Calculated properties

Calculations on Tl2WO4 (P-1) with HSE06 yield a computed minimum direct band gap of 4.09 eV.
With HSE06, we obtain for BCN (Cc, monoclinic) a computed minimum direct band gap of 1.86 eV, a volumetric mass density of 1.89 g/cc and an E$_{hull}$ (compound itself excluded from the hull) of 90 meV per atom. When BCN (hexagonal) is measured, the density is 2.257 g/cm³ (powder, X-ray density, sample 1 of 3, X-ray diffraction).
With r²SCAN+rVV10, we obtain for GaCl2F (Immm) a computed minimum direct band gap of 4.19 eV.
With r²SCANh, we obtain for L21 Ru$_2$TiSi a computed minimum direct band gap of 1.20 eV, a volumetric mass density of 8.81 g/cc and an E$_{hull}$ (compound itself excluded from the hull) of -156 meV per atom.
With HSE06, we obtain for RbCu$_2$I$_3$ (Pnma, orthorhombic) a computed minimum direct band gap of 3.61 eV.
Calculations on Tl$_2$BaSiS$_4$ (P2$_1$/c, monoclinic) with HSE06 yield a computed minimum direct band gap of 3.14 eV and a computed band gap with SOC of 2.83 eV.
With HSE06, we obtain for W3Mo2O15 (Cc) a computed minimum direct band gap of 3.58 eV and a computed band gap with SOC of 3.51 eV.
With HSE06, we obtain for RuVO2F6 (P1) a computed minimum direct band gap of 2.48 eV and a computed band gap with SOC of 2.38 eV.
With HSE06, we obtain for Ag2ZnSiO4 (Pc) a computed minimum direct band gap of 2.34 eV and a computed band gap with SOC of 2.18 eV.
With HSE06, we obtain for cubic BaSnO$_3$ a computed minimum direct band gap of 2.95 eV. In experiments on BaSnO3 (Pm-3m), the smallest direct gap is 3.57 eV (cubic perovskite, single crystal, 300 K, STEM-EELS).
Calculations on Ba$_2$Sr$_3$O(O$_2$)$_4$ (P1, triclinic) with HSE06 yield a computed minimum direct band gap of 4.68 eV and a computed band gap with SOC of 4.67 eV.
Calculations on LiAlC (F$\bar{4}$3m, cubic) with r²SCAN yield a computed minimum direct band gap of 3.86 eV.